Calculated properties

| crystal | space group | system | method | result | lab value |
|---|---|---|---|---|---|
| In2PbBaN2 | Imma | - | HSE06 | volume 22 Å³ per atom | - |
| alpha-Sn | Fd-3m | (001) in-plane biaxial strain of +2.4% | PBEsol | volume 36 Å³ per atom | unstrained Sn (Fd-3m): volume 34.19 Å³/atom (diffraction) |
| CuCaO2 | P4/mmm | (110) in-plane biaxial strain of +1.6% | HSE06 | calculated band gap 0.0 eV | unstrained CuCaO2 (P4/mmm): band gap 1.5 eV |
| CdHg4SSeTe3 | Cm | - | HSE06 | calculated band gap 0.0 eV | - |